DFT results

* cubic germanium monosulfide (space group Fm-3m, cubic): GGA-PBEsol atomic volume 19.0 Å³/atom; vs lab value: GeS (Pnma): volume = 20.48 Å³/atom (diffraction)
* MoSSe (space group Cm, monoclinic), +0.5% (100) biaxial strain: SevenNet-l3i5+D3(BJ) (machine-learned potential) atomic volume 18.8 Å³/atom
* Li2O (lithium oxide) (space group Pn-3m, cubic): PET-OMat-S (machine-learned potential) atomic volume 12.2 Å³/atom; vs lab value: Li2O (Fm-3m): volume = 8.19 Å³/atom (diffraction)
* CoAl2 (space group P-3m1): revPBE atomic volume 14.0 Å³/atom
* rock-salt SnAs (space group Fm-3m): LDA atomic volume 22.8 Å³/atom
* MgCdNF (space group P3m1, trigonal), at a pressure of 6 GPa: PBE+D3(BJ) atomic volume 14.3 Å³/atom
* YAl4BN6 (space group P3m1, trigonal): GGA-PBEsol atomic volume 10.8 Å³/atom
* MnPBr (space group Pca21), no spin: GGA-PBE atomic volume 16.8 Å³/atom
* Ta3V7Si6 (space group P-62m): GGA-PBEsol atomic volume 13.8 Å³/atom
* HfS3 (hafnium trisulfide) (space group P2_1/m, monoclinic), +4.5% (001) biaxial strain: SevenNet-l3i5+D3(BJ) (machine-learned potential) atomic volume 21.0 Å³/atom
* NbW2C3 (space group P-6m2, hexagonal), P3m1 ordering, 33% unlike pairs: PW91 atomic volume 12.4 Å³/atom
* TlPbI2Br (space group P4/mmm, tetragonal), at a pressure of 6 GPa: PET-MAD-S 1.6 (machine-learned potential) atomic volume 37.8 Å³/atom
* AlInGa4As6 (space group Cm, monoclinic), +1.2% (001) biaxial strain: GGA-PBEsol atomic volume 24.0 Å³/atom
* GaVC2 (space group P63mc): PET-OMat-S (machine-learned potential) atomic volume 12.3 Å³/atom
* Mg2YCAs (space group P4mm, tetragonal): GGA-PBEsol (remark: doubtful: it relaxed to a cell whose proportions differ from the given one's by over 8%) atomic volume 18.0 Å³/atom
* 2H-copper scandium oxide: LDA atomic volume 12.2 Å³/atom; vs lab value: volume = 12.79 Å³/atom (250 K, diffraction)
* CuZn2O3 (space group Cm, monoclinic): GGA-PBEsol atomic volume 11.6 Å³/atom
* ordered Sc0.5Al0.5N (space group P4/mmm, tetragonal): GGA-PBEsol atomic volume 9.9 Å³/atom
* LaPd2Ge2 (space group I4/mmm), -3% uniaxial strain along [001]: optB88-vdW atomic volume 20.1 Å³/atom
* CdFeO2 (space group P4/mmm, tetragonal), at a pressure of 1.5 GPa: GGA-PBEsol atomic volume 11.3 Å³/atom
* C (carbon) (space group R-3m, rhombohedral), initial symmetry R-3m, configuration 1: r2SCAN+rVV10 atomic volume 9.0 Å³/atom; vs lab value: C (Fd-3m): volume = 5.67 Å³/atom (293 K, diffraction)
* NiAl7 (space group C2/m, monoclinic), -0.75% (001) biaxial strain: GGA-PBEsol atomic volume 14.9 Å³/atom
* HfZr2TiN4 (space group F222, orthorhombic): BLYP atomic volume 11.9 Å³/atom
* TaGe (space group P63/mmc), at 4 GPa, started as NiAs type: GGA-PBE atomic volume 16.8 Å³/atom
* BaCaTi2O6 (space group P4/mmm), +1% uniaxial strain along [001]: GGA-PBE atomic volume 12.4 Å³/atom
* antiperovskite Mn3PdN, alternating spin-up and spin-down (111) planes: GGA-PBEsol atomic volume 11.0 Å³/atom; vs lab value: Mn3PdN (Pm-3m): volume = 12.60 Å³/atom (diffraction)
* BaMn2Bi2 (space group I4/mmm, tetragonal): GGA-PBEsol (remark: not the ground state) atomic volume 27.2 Å³/atom
* NbTiCN (space group P3m1, trigonal): GGA-PBE atomic volume 11.0 Å³/atom
* CdSnSiGeO7 (space group P1, triclinic), +1% (001) biaxial strain: GGA-PBE atomic volume 13.0 Å³/atom
* ordered AlP0.5As0.5 (space group P3m1, trigonal), at a pressure of 0.5 GPa: LDA atomic volume 21.1 Å³/atom
* D023 zirconium trialuminide, +4.5% (001) biaxial strain: r²SCAN atomic volume 18.4 Å³/atom; vs lab value: unstrained ZrAl3 (I4/mmm): volume = 17.26 Å³/atom (diffraction)
* ordered Ge0.75Si0.25O2 (space group P2, monoclinic), -2.25% (100) biaxial strain: rigid-ion Morse (force field) atomic volume 8.9 Å³/atom